{"compound": "MgZnSSe", "space_group": "P3m1", "system": "neutral Zn vacancy, 36-atom cell, from the pure elements", "method": "MACE-MPA-0+D3(BJ) (machine-learned potential)", "defect formation energy [eV]": 3.19}
{"compound": "LaOBiTe₂", "space_group": "#129", "system": "(110) face, 4.2 Å thick film", "method": "HSE06", "remark": "doubtful: the cells may differ in a second way, such as a distortion that only some of them made, so their differences needn't come from the stated change", "electron affinity [eV]": 3.95}
{"compound": "nickeline (NiAs)", "space_group": "#194", "system": "(112̄0) face, 9.1 Å thick film", "method": "LDA", "work function [eV]": 5.06}
{"compound": "CdSnTe₃", "space_group": "#160", "system": "(112̄0) face, 8.9 Å thick film", "method": "PBE", "ionization potential [eV]": 4.79}
{"compound": "Ga5P2As3", "space_group": "Imm2", "method": "PET-OMat-S (machine-learned potential)", "volume [Å³ per atom]": 22.6}
{"compound": "L10 MnGa", "space_group": "P4/mmm", "method": "LDA", "density of states within about 0.2 eV of the Fermi level [states/eV per atom]": 0.499, "mean Fermi velocity [10⁵ m/s]": 4.861, "spin polarisation near the Fermi level [%]": -28.05, "largest spin moment on one atom [μB]": 2.247}
{"compound": "TiWGe2Si2", "space_group": "F222", "system": "(110) surface, 6.2 Å film", "method": "LDA", "density of states within about 0.2 eV of the Fermi level [states/eV per atom]": 0.577}
{"compound": "NiWO4", "space_group": "P2/c", "system": "(001) surface, 7.4 Å film", "method": "PBEsol", "mean distance to the nearest neighbour [Å]": 1.841, "distance between the film's outermost nuclei [Å]": 6.539, "shortest distance between two atoms [Å]": 1.765}
{"compound": "TaNbN2", "space_group": "P-6m2", "system": "neutral N vacancy (next to 6 Ta), 32-atom cell", "method": "PBE", "density of states within about 0.4 eV of the Fermi level [states/eV per atom]": 0.203}
{"compound": "Bi₂Te₃", "space_group": "#166", "system": "nanosheet, 1-layer-thick film", "method": "PBE+D3(BJ)", "electron affinity [eV]": 4.29, "experiment": "Bi2Te3 (R-3m): electron affinity 5.2 eV"}
{"compound": "wurtzite ZnSe", "space_group": "#186", "system": "(101̄0) face, 7.0 Å thick film", "method": "PBE", "electron affinity [eV]": 3.89, "experiment": "ZnSe (F-43m): electron affinity 3.9 eV"}
{"compound": "W₃MoSi₈", "space_group": "#65", "system": "(010) face, 7.9 Å thick film", "method": "PBE", "surface energy [J/m²]": 2.39}
{"compound": "Ga₂Al₃", "space_group": "#12", "system": "(010) face, 8.8 Å thick film", "method": "PBE", "work function [eV]": 3.92}
{"compound": "Mg₂HgS₂Se", "space_group": "#156", "method": "PBEsol", "lattice constant a [Å]": 4.120, "lattice constant c [Å]": 10.05}
{"compound": "norsethite BaMgC₂O₆", "space_group": "#166", "system": "(112̄0) face, 5.0 Å thick film", "method": "HSE06@PBE", "computed band gap [eV]": 5.76}
{"compound": "YScInN3", "space_group": "I4mm", "system": "C substituting for N (next to 4 In, 1 Sc and 1 Y), 1 in 15", "method": "r2SCAN+D3(BJ)", "computed widest gap near the Fermi level [eV]": 0.418, "computed gap between filled and empty levels [eV]": 0.240}
{"compound": "Na2CuInP2", "space_group": "P-4m2", "system": "(001) surface, 7.1 Å film", "method": "LDA", "electron affinity [eV]": 2.46}
{"compound": "ScGaAl2N4", "space_group": "Pm", "system": "O substituting for N (next to 1 Al, 2 Ga and 1 Sc), under +1.6% of biaxial strain in the (001) plane ({10-10} on the underlying hexagonal axes), 12.5% O", "method": "LDA", "remark": "doubtful", "net spin moment of the cell [μB]": 0.000, "largest spin moment on one atom [μB]": 0.000}
{"compound": "CdZrN₂", "space_group": "#166", "system": "carbon atom occupying a nitrogen lattice site, 1 in every 14 substituted", "method": "r2SCAN", "computed widest gap near the Fermi level [eV]": 1.882, "computed gap between filled and empty levels [eV]": 0.000}
{"compound": "HfZrTi2O8", "space_group": "C222", "system": "neutral Hf-on-Ti antisite, 36-atom cell", "method": "PBEsol", "computed widest gap near the Fermi level [eV]": 2.630, "computed gap between filled and empty levels [eV]": 2.630}
{"compound": "LiCoF₄", "space_group": "#14", "system": "(010) face, 7.2 Å thick film", "method": "r2SCAN", "remark": "not the ground state; doubtful", "net moment [μB per atom]": 0.56}
{"compound": "ε-Cu₃Sn", "space_group": "#59", "method": "PBEsol", "volume [Å³ per atom]": 13.9, "experiment": "volume 14.05 Å³/atom (diffraction)"}
{"compound": "Li₂S", "space_group": "#71", "system": "bromine atom occupying a sulfur lattice site, biaxial ε∥ = +3.6% on (110), doping level 1/8", "method": "PET-OMat-S (machine-learned potential)", "substitution energy [eV]": 1.44}
{"compound": "InAlPAs", "space_group": "#9", "system": "neutral aluminum on the arsenic site, 32-atom supercell, referenced to the pure elements", "method": "AM05", "remark": "doubtful: it includes the strain energy of another functional's geometry", "defect formation energy [eV]": 3.26}
{"compound": "BiSbTe₂Se", "system": "nanosheet", "method": "PBE", "electron affinity [eV]": 4.63}
{"compound": "Mn2P2S3Te3", "space_group": "Cm", "system": "sheet, 1 layer", "method": "rev-vdW-DF2", "density of states within about 0.2 eV of the Fermi level [states/eV per atom]": 0.350, "spin polarisation near the Fermi level [%]": 43.43, "largest spin moment on one atom [μB]": 3.966}
{"compound": "PbSi₃C₄", "space_group": "#156", "method": "PET-OMat-S (machine-learned potential)", "bulk modulus [GPa]": 164}
{"compound": "MgGeN2", "space_group": "R3m", "system": "neutral N vacancy (next to 3 Ge and 1 Mg), 28-atom cell, from the pure elements", "method": "PET-OMat-S (machine-learned potential)", "defect formation energy [eV]": 2.31}
{"compound": "TaVN₂", "space_group": "#187", "system": "(112̄0) face, 4.3 Å thick film", "method": "PBEsol", "remark": "doubtful", "largest spin moment on one atom [μB]": 0.592}
{"compound": "VBr₃", "space_group": "#148", "system": "nanosheet, 1-layer-thick film", "method": "HSE06", "largest spin moment on one atom [μB]": 1.942}
{"compound": "In2CS", "space_group": "R3m", "method": "PET-OMAD-S (machine-learned potential)", "lowest optical phonon at the zone centre (negative if imaginary) [cm⁻¹]": 65.51}
{"compound": "Mo₄S₇Se", "space_group": "#6", "system": "arsenic atom occupying a sulfur lattice site (site 2 of 7), 14.3% As substitution", "method": "GFN1-xTB (tight binding)", "computed widest gap near the Fermi level [eV]": 0.546, "computed gap between filled and empty levels [eV]": 0.000}